Simulation summary

When Sr3MgFe2O9 [P-3m1] (-4.5% (0001) biaxial strain) is calculated with r²SCAN, the maximum local spin moment is 2.406 μ_B, the E_strained − E_unstrained is 54.08 meV/atom and the mean in-plane stress σ_∥ (positive = tensile) is -18.04 GPa.
When Y2CoWO6 [R-3] (ferromagnetic) is calculated with HSE, the maximum local spin moment is 2.028 μ_B.
In experiments on unstrained Mn3WO6 (Ni3TeO6-type, R3), the ordered moment is 4.2 μB (for Mn, 5 K, neutron powder diffraction). We ran rSCAN on Mn3WO6 [R-3] (-0.5% [11-20] uniaxial strain) (remark: not the ground state) and found that its maximum local spin moment is 4.482 μ_B.
We ran HSE on V4Mn5O12 [C2/c] and found that its maximum local spin moment is 4.233 μ_B.
When Mn2V3AlS8 [R-3m] (on the lattice of Mn2Cr3AlS8) is calculated with HISS, the maximum local spin moment is 4.449 μ_B.
We ran rev-vdW-DF2 on HoSI [Pmmn] and found that its maximum local spin moment is 3.729 μ_B.
When C14H8Fe2N6O4S4 [P-1] is calculated with SCAN, the maximum local spin moment is 2.692 μ_B.
When unstrained NiMoO4 (C2/m) is measured, the ordered moment is 1.45 μB (for Ni, 1.5 K, neutron powder diffraction). When wolframite-type nickel molybdate (-1% (001) biaxial strain) is calculated with r²SCAN, the maximum local spin moment is 1.629 μ_B, the E_strained − E_unstrained is 2.131 meV/atom and the mean in-plane stress σ_∥ (positive = tensile) is -2.959 GPa.
We ran HSE on CuAlF6 [P-3] (remark: doubtful) and found that its maximum local spin moment is 1.241 μ_B.
When Na3CrBr6 [P-31c] (with the lattice vectors of Na3CrCl6) is calculated with r²SCAN+rVV10, the maximum local spin moment is 2.814 μ_B.
When GdSCl [P4/nmm] is calculated with GGA-PBEsol, the maximum local spin moment is 6.775 μ_B.